Calculated properties

| formula | symmetry | system | method | remark | result | observed |
|---|---|---|---|---|---|---|
| CaRbAs | P4/nmm | - | PET-MAD-S 1.6 (machine-learned potential) | - | average lattice thermal conductivity at room temperature 1.578 W/m-K; κL perpendicular to c at room temperature 1.929 W/m-K; lattice thermal conductivity parallel to c (300 K) 0.874 W/m-K; orientation-averaged phonon thermal conductivity at room temperature for isotopically pure material 1.594 W/m-K | - |
| zinc-blende boron monophosphide | - | -2.4% isotropic strain within the (001) plane | PET-OMat-S (machine-learned potential) | - | average lattice thermal conductivity at room temperature 507.8 W/m-K; κL perpendicular to c at room temperature 506.2 W/m-K; lattice thermal conductivity parallel to c (300 K) 511.1 W/m-K; orientation-averaged phonon thermal conductivity at room temperature for isotopically pure material 574.4 W/m-K | unstrained BP (F-43m): thermal conductivity 490 W/(m K); unstrained BP (zincblende, F-43m): thermal conductivity 4.6 W/(cm K) |
| ordered In₀.₅Al₀.₅N | P3m1 | - | PET-OMAD-S (machine-learned potential) | - | average lattice thermal conductivity at room temperature 78.36 W/m-K; κL perpendicular to c at room temperature 87.02 W/m-K; lattice thermal conductivity parallel to c (300 K) 61.03 W/m-K; orientation-averaged phonon thermal conductivity at room temperature for isotopically pure material 79.26 W/m-K | - |
| c-boron monoarsenide | - | at 7.5 GPa | DFT (PBEsol) | - | average lattice thermal conductivity at room temperature 1222 W/m-K; orientation-averaged phonon thermal conductivity at room temperature for isotopically pure material 1391 W/m-K | BAs (cubic, F-43m) at ambient pressure: thermal conductivity 1300 W/(m K) |
| matlockite-type CaFCl | - | - | PET-OMAD-S+D3(BJ) (machine-learned potential) | - | average lattice thermal conductivity at room temperature 4.347 W/m-K; κL perpendicular to c at room temperature 5.119 W/m-K; lattice thermal conductivity parallel to c (300 K) 2.804 W/m-K; orientation-averaged phonon thermal conductivity at room temperature for isotopically pure material 4.415 W/m-K | - |
| GaB₃P₄ | P4̄3m | - | DFT (PBEsol) | - | average lattice thermal conductivity at room temperature 91.91 W/m-K; orientation-averaged phonon thermal conductivity at room temperature for isotopically pure material 100.4 W/m-K | - |
| GaAl2N3 | P-3m1 | - | DFT (PBEsol) | doubtful | average lattice thermal conductivity at room temperature 19.21 W/m-K; κL perpendicular to c at room temperature 20.48 W/m-K; lattice thermal conductivity parallel to c (300 K) 16.69 W/m-K; orientation-averaged phonon thermal conductivity at room temperature for isotopically pure material 19.32 W/m-K | - |
| wurtzite ZnO | P63mc | +1.2% biaxial strain in the (0001) plane | PET-MAD-S 1.6 (machine-learned potential) | - | average lattice thermal conductivity at room temperature 53.09 W/m-K; κL perpendicular to c at room temperature 49.83 W/m-K; lattice thermal conductivity parallel to c (300 K) 59.60 W/m-K; orientation-averaged phonon thermal conductivity at room temperature for isotopically pure material 59.06 W/m-K | unstrained ZnO (P63mc): thermal conductivity 54 W/(m K) (single crystal, along c, 300 K); unstrained ZnO (wurtzite, P63mc): thermal conductivity 0.54 W/(cm K) (approximate value), thermal conductivity 60 W/(m K) (in the basal plane) |
| ZnAl2O4 spinel | Fd-3m | - | PET-OMat-S (machine-learned potential) | - | average lattice thermal conductivity at room temperature 22.83 W/m-K; orientation-averaged phonon thermal conductivity at room temperature for isotopically pure material 23.48 W/m-K | thermal conductivity 27.3 W/(m K) (ceramic, 97.0% dense, xenon flash) |
| InAlSb2 | P-4m2 | - | PET-OMat-S (machine-learned potential) | - | average lattice thermal conductivity at room temperature 13.54 W/m-K; κL perpendicular to c at room temperature 14.37 W/m-K; lattice thermal conductivity parallel to c (300 K) 11.89 W/m-K; orientation-averaged phonon thermal conductivity at room temperature for isotopically pure material 13.63 W/m-K | - |
| B3 aluminum monophosphide | - | at 0.5 GPa | PET-MAD-S 1.6 (machine-learned potential) | - | average lattice thermal conductivity at room temperature 118.6 W/m-K; orientation-averaged phonon thermal conductivity at room temperature for isotopically pure material 118.6 W/m-K | AlP (F-43m) at ambient pressure: thermal conductivity 0.9 W/(cm K) (300 K) |
| zinc-blende cadmium(II) selenide | F4̄3m | at 1.5 GPa | PET-OMat-S (machine-learned potential) | - | average lattice thermal conductivity at room temperature 9.791 W/m-K; orientation-averaged phonon thermal conductivity at room temperature for isotopically pure material 10.16 W/m-K | CdSe (wurtzite, P63mc) at ambient pressure: thermal conductivity 6.2 W/(m K) (single crystal) |
| zinc-blende aluminium arsenide | - | - | PET-OMat-S (machine-learned potential) | - | average lattice thermal conductivity at room temperature 71.81 W/m-K; orientation-averaged phonon thermal conductivity at room temperature for isotopically pure material 71.81 W/m-K | thermal conductivity 0.8 W/(cm K) (zincblende) |
| ordered Sc₀.₅In₀.₅N | P4/mmm | - | PET-OMat-S (machine-learned potential) | doubtful | average lattice thermal conductivity at room temperature 12.43 W/m-K; κL perpendicular to c at room temperature 13.67 W/m-K; lattice thermal conductivity parallel to c (300 K) 9.945 W/m-K; orientation-averaged phonon thermal conductivity at room temperature for isotopically pure material 12.44 W/m-K | - |
| ZnSr₂N₂ | I4/mmm | at 10 GPa | PET-OMat-S (machine-learned potential) | - | average lattice thermal conductivity at room temperature 10.24 W/m-K; κL perpendicular to c at room temperature 9.371 W/m-K; lattice thermal conductivity parallel to c (300 K) 11.98 W/m-K; orientation-averaged phonon thermal conductivity at room temperature for isotopically pure material 10.61 W/m-K | - |
| C | Fd-3m | - | PET-OMAD-S (machine-learned potential) | - | average lattice thermal conductivity at room temperature 2040 W/m-K; orientation-averaged phonon thermal conductivity at room temperature for isotopically pure material 2736 W/m-K | thermal conductivity 2200 W/(m K) (300 K) |
| 6H-carborundum | P6₃mc | under uniaxial strain of -0.8% in the [0001] direction | PET-OMAD-S (machine-learned potential) | - | average lattice thermal conductivity at room temperature 369.5 W/m-K; κL perpendicular to c at room temperature 417.2 W/m-K; lattice thermal conductivity parallel to c (300 K) 274.0 W/m-K; orientation-averaged phonon thermal conductivity at room temperature for isotopically pure material 416.1 W/m-K | SiC (6H, P63mc): thermal conductivity 4.9 W/(cm K) (293 K, doping 1e17 cm-3); unstrained SiC (6H, P63mc): thermal conductivity 490 W/(m K) (single crystal, in the basal plane, 300 K, high purity), thermal conductivity 273 W/(m K) (single crystal, along c, 300 K, semi-insulating) |
| ordered Mg₀.₅Zn₀.₅O | R3̄m | -0.75% isotropic strain within the (112̄0) plane | DFT (PBEsol) | doubtful | average lattice thermal conductivity at room temperature 11.53 W/m-K; lattice thermal conductivity parallel to c (300 K) 9.625 W/m-K; orientation-averaged phonon thermal conductivity at room temperature for isotopically pure material 11.85 W/m-K | - |
| zinc-blende beryllium monosulfide | F4̄3m | under uniaxial strain of +1.6% in the [111] direction | PET-MAD-S 1.6 (machine-learned potential) | - | average lattice thermal conductivity at room temperature 144.3 W/m-K; κL perpendicular to c at room temperature 146.6 W/m-K; lattice thermal conductivity parallel to c (300 K) 139.9 W/m-K; orientation-averaged phonon thermal conductivity at room temperature for isotopically pure material 155.2 W/m-K | - |
| LiMgN | F-43m | - | PET-OMat-S (machine-learned potential) | - | average lattice thermal conductivity at room temperature 19.80 W/m-K; orientation-averaged phonon thermal conductivity at room temperature for isotopically pure material 20.59 W/m-K | - |
| cubic cadmium difluoride | - | - | PET-MAD-S 1.6 (machine-learned potential) | - | average lattice thermal conductivity at room temperature 4.595 W/m-K; orientation-averaged phonon thermal conductivity at room temperature for isotopically pure material 4.610 W/m-K | thermal conductivity 4.4 W/(m K) (300 K, steady-state longitudinal heat flow) |
| Mg₂CaAs₂ | P3̄m1 | +0.75% isotropic strain within the (0001) plane | PET-MAD-S 1.6 (machine-learned potential) | - | average lattice thermal conductivity at room temperature 6.287 W/m-K; κL perpendicular to c at room temperature 6.873 W/m-K; lattice thermal conductivity parallel to c (300 K) 5.116 W/m-K; orientation-averaged phonon thermal conductivity at room temperature for isotopically pure material 6.373 W/m-K | - |
| dolomite-type MgB₂SnO₆ | - | - | PET-OMAD-S (machine-learned potential) | - | average lattice thermal conductivity at room temperature 14.73 W/m-K; κL perpendicular to c at room temperature 16.07 W/m-K; lattice thermal conductivity parallel to c (300 K) 12.06 W/m-K; orientation-averaged phonon thermal conductivity at room temperature for isotopically pure material 15.38 W/m-K | - |
| BSb | F-43m | - | PET-MAD-S 1.6 (machine-learned potential) | - | average lattice thermal conductivity at room temperature 354.9 W/m-K; orientation-averaged phonon thermal conductivity at room temperature for isotopically pure material 631.1 W/m-K | - |